r2SCAN+rVV10 gives the monoclinic KNa$_{3}$Ga$_{4}$Te$_{6}$ (10$\bar{1}$) surface (space group C2/m) an ionization energy of 4.66 eV.

r2SCAN predicts that orthorhombic EuGd$_{2}$BeO$_{5}$ (space group Pnma) (remark: the magnetic order is undecided) has a net moment of 0.79 μB/atom.

r2SCAN predicts that the orthorhombic Sr$_{3}$SnH$_{2}$ (221) surface (space group Cmcm) has an ionization energy of 2.83 eV.

r2SCAN predicts that cubic HfPdCuIn (space group F$\bar{4}$3m) has a density of 11.43 g/cm³, an energy above competing phases of -3 meV/atom, a cohesive energy of 4.67 eV/atom and a states at Fermi level of 0.36 per eV per atom.

r2SCAN gives the rhombohedral Ca$_{2}$Pd$_{3}$Cu (12$\bar{3}$2) surface (space group R$\bar{3}$m) a surface energy of 1.22 J/m2.

r2SCAN+rVV10 gives SrPd4Al8 (space group I4/mmm) a bulk modulus of 122 GPa.

G0W0 from r2SCAN gives Cs3Bi2I6Cl3 (space group P-3m1) a computed excess of the least direct gap over the band gap by G0W0, before the exciton of 0.08 eV.

r2SCAN predicts that Ruddlesden-Popper Sr3Cr2O7 (space group I4/mmm) (remark: with most of the surface rearranged) has an elongation of the equilibrium shape of 1, a flatness of the equilibrium shape of 1.09, a share of the equilibrium shape on its main form of face of 39 %, a mean surface energy of the equilibrium shape of 0.79 J/m², a formation energy of a 5 nm particle of -2.674 eV per atom and a sphericity of the equilibrium shape of 0.89.

HSEsol predicts that monoclinic HoAg16In15Se16S16 (space group C2) (remark: 4f moments left out) has a net moment of 0.00 μB/atom.

r2SCAN gives cubic Ir$_{2}$BeSi (space group Fm$\bar{3}$m) a volume of 11.8 Å³/atom.

HSEsol predicts that Y6WO12 (space group R-3) has a computed least direct gap of 4.71 eV, a density of 6.06 g/cm³ and an energy above competing phases of -16 meV/atom. Measurements on Y6WO12 (Fm-3m) find a density of 6000 kg/m³.

r2SCAN predicts that monoclinic K$_{3}$GaO$_{3}$ (space group C2/m) has a density of 3.15 g/cm³, an energy above competing phases of -34 meV/atom and a cohesive energy of 3.75 eV/atom.

r2SCAN+D4 gives orthorhombic zirconium(IV) nitride a volume of 12.3 Å³/atom. Measurements on Zr3N4 (I-43d) find a volume of 10.94 Å³/atom (diffraction).

HSE06+D3 predicts that InS (space group P63/mmc) has an energy of formation of -0.63 eV/atom. Experimentally, InS (Pnnm) has a formation enthalpy of -0.716 eV/atom (298 K).

HSE06 predicts that monoclinic Tl$_{16}$Hg$_{7}$WTe$_{16}$ (space group Cm) has a computed band gap of 0.79 eV.

DD-r2SCANH with spin-orbit coupling gives orthorhombic Cu$_{2}$CdGeSe$_{4}$ (copper cadmium germanium selenide) (space group Pmn2$_{1}$) an excess of the least direct gap over the band gap by DD-r2SCANH of 0.00 eV.